{"compound": "Hf4MoN4", "space_group": "I4/m", "system": "on the lattice of Hf4ZrN4", "method": "PBEsol", "elastic constant C33 [GPa]": 532.0, "elastic constant C44 [GPa]": 121.7, "Poisson's ratio ν_H in the Hill approximation": 0.234, "aggregate compressional wave velocity V_P [km/s]": 5.482, "polycrystalline transverse sound velocity [km/s]": 3.231, "Debye temperature derived from elastic moduli [K]": 456.3}
{"compound": "CoNi2Ag3Al6", "space_group": "Pm", "method": "HSE06", "remark": "doubtful: it includes the strain energy of another functional's geometry", "enthalpy of formation [eV atom⁻¹]": -0.29}
{"compound": "BaSrGa6AlIn", "space_group": "Imm2", "method": "MS0", "remark": "doubtful", "density of states N(E) averaged over approximately E_F ± 0.4 eV [states/eV per atom]": 0.308}
{"compound": "cubic YGaH₆", "space_group": "Fm3̄m", "method": "r2SCAN", "compression modulus [GPa]": 47}
{"compound": "Ca2H3Br", "space_group": "P-3m1", "system": "-0.8% uniaxial strain along [0001]", "method": "LDA", "E_strain [meV per atom]": 0.384, "tension-positive uniaxial stress [GPa]": -0.721}
{"compound": "Ba2FePbO6", "space_group": "Fm-3m", "system": "at 9 GPa", "method": "LDA+U+SOC", "remark": "not the ground state", "net spin moment [μ_B/atom]": 0.40}
{"compound": "tetragonal UMn₂Ge₂", "space_group": "I4/mmm", "system": "+3.6% biaxial strain in the (001) plane, other dimensions held", "method": "HISS", "calculated band-gap energy [eV]": 0.00, "experiment": "unstrained UMn2Ge2 (I4/mmm): band gap = 0 eV (a metal, no gap)"}
{"compound": "orthorhombic MnRhNiAl", "space_group": "Pmmm", "method": "PBEsol", "lattice parameter along the a axis [Å]": 3.156, "lattice parameter b [Å]": 3.952, "cell length c [Å]": 4.047, "crystallographic density D_x [g/cm3]": 8.011, "mean nearest-neighbour (NN) spacing [Å]": 2.529}
{"compound": "hexagonal CaPdAs", "space_group": "P6̄m2", "method": "PET-MAD-S 1.6 (machine-learned potential)", "elastic constant C44 [GPa]": 28.69, "Poisson's ratio ν_H in the Hill approximation": 0.336, "aggregate compressional wave velocity V_P [km/s]": 3.981, "polycrystalline transverse sound velocity [km/s]": 1.979, "Debye temperature derived from elastic moduli [K]": 239.6}
{"compound": "orthorhombic AtIBr₂", "space_group": "Cmc2₁", "method": "rVV10", "maximum distance from At to its first-shell neighbors [Å]": 3.054}
{"compound": "orthorhombic Mn₂IrO₄", "space_group": "Cmmm", "method": "HSE06", "net spin moment [μ_B/atom]": 1.29}
{"compound": "cubic YTiBr₆", "space_group": "Fm3̄m", "method": "PBEsol", "density of states N(E) averaged over approximately E_F ± 0.2 eV [states/eV per atom]": 0.653, "spin polarisation in the vicinity of the Fermi level [%]": 99.90, "largest local magnetic moment (spin contribution) [μB]": 0.838}
{"compound": "monoclinic RbSbF₄", "space_group": "C2", "method": "PBEsol", "remark": "doubtful: two programs disagree under PBEsol", "hole effective mass (harmonic mean over directions) [m₀]": 3.927, "Poisson's ratio ν_H in the Hill approximation": 0.324}
{"compound": "orthorhombic La₄GePTe₂", "space_group": "Imma", "system": "Imma order with 62% unlike pairs", "method": "PBEsol", "enthalpy of formation [eV atom⁻¹]": -1.44}
{"compound": "hexagonal tungsten monocarbide", "method": "MN15-L", "density of states N(E) averaged over approximately E_F ± 0.2 eV [states/eV per atom]": 0.128}
{"compound": "monoclinic Cs₂UO₂I₄", "space_group": "C2/m", "method": "BEEF-vdW", "remark": "doubtful", "average electron effective mass [m₀]": 5.68}
{"compound": "monoclinic dibarium trisilicate", "space_group": "P2₁", "system": "-0.75% biaxial strain in the (001) plane", "method": "r2SCAN+D3(BJ)-ATM", "average volume per atom [A^3/atom]": 15.4, "experiment": "unstrained Ba2Si3O8 (P21): volume = 15.67 Å³/atom (diffraction)"}
{"compound": "rhombohedral Ba₂AuP", "space_group": "R3m", "method": "PET-OMat-S (machine-learned potential)", "softest optical mode frequency at q = 0 (negative if unstable) [cm⁻¹]": 44.61}
{"compound": "trigonal ordered Si₀.₅Sn₀.₅", "space_group": "P3m1", "method": "PET-MAD-S 1.6 (machine-learned potential)", "average volume per atom [A^3/atom]": 27.4}
{"compound": "tetragonal Fe₃Ir", "space_group": "P4/mmm", "system": "+3.6% biaxial strain in the (001) plane, other dimensions held", "method": "PBEsol", "density of states N(E) averaged over approximately E_F ± 0.2 eV [states/eV per atom]": 0.679, "spin polarisation in the vicinity of the Fermi level [%]": -17.86, "largest local magnetic moment (spin contribution) [μB]": 2.781, "E_strain [meV per atom]": 43.87, "⟨σ_∥⟩ (tension positive) [GPa]": 15.09}
{"compound": "trigonal KNaPH", "space_group": "P3m1", "method": "r2SCAN+D3(BJ)", "calculated minimum vertical band gap [eV]": 1.842}
{"compound": "monoclinic C₁₈H₁₄N₂O₂Te₂", "space_group": "P2₁/c", "method": "r2SCAN", "remark": "doubtful: it includes the strain energy of another functional's geometry", "enthalpy of formation [eV atom⁻¹]": -0.05}
{"compound": "trigonal Hf₃TaSe₇Te", "space_group": "P3m1", "method": "optB88-vdW", "remark": "doubtful: it includes the strain energy of another functional's geometry", "enthalpy of formation [eV atom⁻¹]": -1.20}
{"compound": "rhombohedral Mg₂Zn₅S₇", "space_group": "R3m", "method": "PBEsol", "compression modulus [GPa]": 71}